formula & space group & system & functional & remark & result & experiment \\
\hline
Bi4STe5 & No. 8 & - & GLLB-SC & - & conduction-band effective mass 0.18 m₀ & - \\
Co2Ni2PtAl5 & No. 10 & - & SevenNet-l3i5 (machine-learned potential) & - & formation enthalpy -0.72 eV atom⁻¹ & - \\
LiCdCl3 & No. 12 & - & r²SCAN+rVV10 & - & conduction-band effective mass 0.49 m₀ & - \\
CrMnRh4Al2 & No. 123 & - & WC & - & formation enthalpy -0.57 eV atom⁻¹ & - \\
ZrTiPd2Si4 & Pm & +0.75% biaxial strain in the (001) plane & r²SCAN & - & mean density of states in a window of roughly ±0.2 eV centred on E_F 0.377 states/eV per atom; energy relative to the unstrained structure 0.943 meV/atom; average in-plane normal stress (+ tensile, − compressive) 1.321 GPa & - \\
tin carbide & No. 160 & - & HSE06 & - & calculated direct gap E_g,dir 1.734 eV & - \\
MnFe3Si4 & No. 146 & - & MACE-MPA-0 (machine-learned potential) & without LO-TO splitting & highest-frequency Γ mode without LO–TO splitting 397 1/cm & - \\
CrCo5Cu2 & No. 139 & - & MACE-MPA-0 (machine-learned potential) & - & lowest Γ-point phonon frequency excluding acoustic modes (imaginary reported as negative) 137.8 1/cm & - \\
Ba2BiTaO6 & No. 12 & - & evGW0@PBEsol & - & calculated direct gap E_g,dir 3.677 eV; median optical excitation energy 8.082 eV & Ba2BiTaO6 (R-3): band gap 3.2 eV (film, 40 nm, optical absorption) \\
RbAg2PS4 & No. 121 & - & optB88-vdW & - & cell volume per atom 23.7 A^3/atom & - \\
NaAu3ZrTe4 & No. 111 & under biaxial strain of -3.6% in the (100) plane & HSE06 & doubtful & conduction-band effective mass 0.71 m₀ & - \\
cyclododecasulfur (sulfur) & - & - & r²SCAN+D3(BJ) & - & conduction-band effective mass 0.90 m₀ & - \\